Calculated properties

At the r²SCAN+SOC level, Ga$_4$AuAgPt$_2$ (space group Pm) (remark: doubtful: it includes the strain energy of another functional's geometry) shows a formation energy of -0.4 eV per atom.

According to DFT (LDA), a sheet of P2S3 (space group Pmn21) (1 layer) has an electron affinity of 3.7 eV.

According to DFT (r2SCAN), neutral antisite Mn on the Au sublattice (Mn$_\text{Au}$) (site 6 of 7) in Au$_{14}$MnGe (space group Amm2) (32-atom cell, chemical potentials of the pure elements) has a formation energy of -0.9 eV.

At the DFT (PBEsol) level, the (10$\bar{1}$0) surface of GaIn$_2$As$_2$Sb (space group P$\bar{3}$m1) (film 10.2 angstroms in thickness) shows a surface energy of 0.4 J/m².

According to HISS, the (110) surface of K$_3$BAs$_2$ (space group C2/c) (film 6.3 angstroms in thickness) has a calculated smallest direct gap of 2.067 eV.

According to PBEsol+SOC, the (110) surface of Tl2ReCl2Br4 (space group C2/m) (5.7 Å film) (remark: not the ground state; doubtful: it includes the strain energy of another functional's geometry) has a surface energy of 0.0 J/m².

According to rVV10, GeBi$_2$Se$_4$ (space group R$\bar{3}$m) has a hole mass (harmonic mean over directions) of 0.159 m_e.

At the DFT (PBEsol) level, wurtzite InSb (space group P6$_3$mc) shows a calculated band gap of 0.0 eV. Experiment gives InSb (zinc blende, F-43m) a band gap of 0.23 eV (literature experimental data extrapolated to 0 K).

At the DFT (LDA) level, the (001) surface of AlNi$_8$ (space group I4/mmm) (film 5.2 angstroms in thickness) (remark: doubtful: it includes the strain energy of another functional's geometry) shows a surface energy of 3.2 J/m².

According to r²SCAN+SOC, the (11$\bar{2}$0) surface of In$_3$Te (space group R$\bar{3}$m) (film 8.2 angstroms in thickness) has a work function of 4.0 eV.

According to MACE-MPA-0 (machine-learned potential), a neutral Se-site vacancy (V$_\text{Se}$) (site 1 of 3) in ZrHfSe$_3$Te (space group P$\bar{3}$m1) (36-atom cell, chemical potentials of the pure elements) (remark: doubtful: it includes the strain energy of another functional's geometry) has a formation energy of 2.9 eV.

At the DFT (PBEsol) level, Mg$_5$SrTe$_6$ (space group C2/m) shows a calculated band gap of 0.9 eV.

At the N12 level, a neutral Sc vacancy (next to 12 Cu, 3 Pd and 1 Sc) in Sc3PdCu8 (space group P3m1) (36-atom cell, from the pure elements) (remark: doubtful: it includes the strain energy of another functional's geometry) shows a formation energy of 3.3 eV.

According to HSE06+D3, an ultrathin sheet of ordered MoSe$_{1.75}$S$_{0.25}$ (space group R3m) (number of layers: 2) (remark: doubtful) has an ionization potential of 5.5 eV.

According to r²SCAN+D3(BJ), an ultrathin sheet of ZrS$_2$ (space group R$\bar{3}$m) (number of layers: 5) has an ionization potential of 6.7 eV. When ZrS2 (P-3m1) is measured, the ionisation energy is 6.9 eV (single crystal, (001) face, photoemission threshold).

According to SevenNet-0 (machine-learned potential), ScInSi2O7 (space group Imma) has a bulk modulus of 240 GPa.

At the BEEF-vdW level, the (110) surface of CoNiZn2 (space group Fm-3m) (8.0 Å film) (remark: doubtful: it includes the strain energy of another functional's geometry) shows a surface energy of 1.5 J/m².

According to r²SCAN+rVV10, a neutral Ga-site vacancy (V$_\text{Ga}$) (next to 3 As and 1 P) in Al$_4$Ga$_3$P$_6$As (space group R3m) (56-atom cell, chemical potentials of the pure elements) (remark: doubtful) has a formation energy of 3.7 eV.

According to BEEF-vdW, a Zn substitutional on Pd (Zn$_\text{Pd}$) (11-fold site) in AuPd$_5$As (space group P4/mmm) (1 in every 20 substituted) has a density of states within about 0.4 eV of the Fermi level of 0.480 states/eV per atom.

At the HISS level, the (0001) surface of Mg4NiCu2 (space group R-3m) (7.0 Å film) shows a work function of 3.3 eV.

At the DFT (PBEsol) level, Se substituting for S in AgInGeS4 (space group I-4) (1 in 20) shows a substitution energy of 0.2 eV.

At the DFT (r2SCAN) level, a Se substitutional on Te (Se$_\text{Te}$) in InCuSiTe$_4$ (space group I$\bar{4}$) (1 in every 20 substituted) shows a substitution energy of -0.4 eV.

At the DFT (r2SCAN) level, Cu3Pd3In2SnSb (space group Pm) shows a density of 9.081 g/cm³, a mean distance to the nearest neighbour of 2.603 Å, a lattice constant a of 5.416 Å, a lattice constant b of 4.374 Å, a lattice constant c of 7.565 Å and a β of the conventional cell of 90.39 °.

At the MACE-MPA-0 (machine-learned potential) level, a Cd substitutional on Ga (Cd$_\text{Ga}$) (site 2 of 2) in Ga$_2$In$_3$AsSb$_4$ (space group C2) (1 in every 6 substituted) shows a substitution energy of 0.2 eV.

At the TM level, the (11-20) surface of Ti4Ru (space group R-3m) (4.4 Å film) (remark: doubtful: it includes the strain energy of another functional's geometry) shows a surface energy of 2.4 J/m².

According to DFT (PBEsol), Ga$_5$U$_3$ (space group Cmmm) has a bulk modulus of 127 GPa.

According to PET-OMat-S (machine-learned potential), Cs2Cu2SSe (space group Amm2) has a formation energy of -0.8 eV per atom.

At the HISS level, Ga$_4$Ba$_2$PSe$_7$ (space group C222) (close dopant pair) (remark: doubtful) shows a calculated widest gap near the Fermi level of 1.120 eV.

At the BEEF-vdW level, Nb$_3$Ge (space group Cmcm) shows a density of states within about 0.4 eV of the Fermi level of 0.696 states/eV per atom.

According to hybrid DFT (HSE06), the (101) surface of BiAgF$_4$ (space group P4/mmm) (film 6.5 angstroms in thickness) has a calculated band gap of 4.5 eV.

At the PET-MAD-S 1.6 (machine-learned potential) level, the (110) surface of Sc$_4$GeTe$_4$ (space group C2/m) (film 7.6 angstroms in thickness) shows a surface energy of 1.0 J/m².

At the DFT (PBEsol) level, the (010) surface of MoVO$_5$ (space group Cm) (film 5.6 angstroms in thickness) shows a density of states within about 0.2 eV of the Fermi level of 0.237 states/eV per atom.